* Na3TlF6 (P2_1/c, No. 14): r2SCAN (remark: without LO-TO splitting) highest Γ-point phonon frequency 463 cm^-1
* K2SnI6 (I4/m, No. 87): r2SCAN+rVV10 (remark: without LO-TO splitting) highest Γ-point phonon frequency 165 cm^-1
* NaYS2 (R-3m, No. 166): r2SCAN (remark: without LO-TO splitting) highest Γ-point phonon frequency 278 cm^-1; vs lab value: highest zone-centre phonon 279 cm⁻¹ (powder, Raman)
* Tl2Se3 (C2/c, No. 15): r2SCAN+rVV10 (remark: without LO-TO splitting) highest Γ-point phonon frequency 245 cm^-1
* AlVO4 (P2/c, No. 13): r2SCAN+rVV10 (remark: without LO-TO splitting) highest Γ-point phonon frequency 863 cm^-1
* LiZrPtTl (F-43m, No. 216): r2SCAN+rVV10 (remark: without LO-TO splitting) highest Γ-point phonon frequency 354 cm^-1
* NaSbP2S6 (P21): r2SCAN (remark: without LO-TO splitting) highest Γ-point phonon frequency 672 cm^-1
* K3Be2F7 (P21/c): r2SCAN+rVV10 (remark: without LO-TO splitting) highest Γ-point phonon frequency 956 cm^-1
* La2O2Te (I4/mmm, No. 139): r2SCAN (remark: without LO-TO splitting) highest Γ-point phonon frequency 416 cm^-1
* Tl2O (P-3m1): r2SCAN+rVV10 (remark: without LO-TO splitting) highest Γ-point phonon frequency 315 cm^-1
* Li2IBr (R-3m): r2SCAN+D4 (remark: without LO-TO splitting) highest Γ-point phonon frequency 332 cm^-1
* SnF2 (Fdd2, No. 43): r2SCAN (remark: without LO-TO splitting) highest Γ-point phonon frequency 394 cm^-1